First-principles data

formula; symmetry; system; functional; result; experiment
InSb; -; -; r2SCANh; computed band gap 0.47 eV; band gap = 0.24 eV (zinc blende)
barite (BaO4S); -; -; r2SCAN+D4; formation energy -2.50 eV per atom; formation enthalpy = -1473 kJ/mol, or -2.544 eV/atom (barite, 298 K)
PtSe2; P-3m1; on the r2SCAN+rVV10 structure; HISS; computed least direct gap 1.05 eV; -
rhombohedral LuNaS2; R-3m; -; HSEsol; volume 21.2 Å³ per atom; volume = 21.49 Å³/atom (293 K, diffraction)